When CdZn3Se2Te2 (space group P3m1, No. 156) is calculated with SevenNet-0 (machine-learned potential), the mean atomic volume is 28.1 Å^3/atom.
When tantalum(III) nitride (TaN) (space group P63/mmc, No. 194) is calculated with r2SCAN+D3(BJ)+SOC, the mean atomic volume is 10.5 Å^3/atom. When it is measured, the volume is 9.89 Å³/atom (diffraction).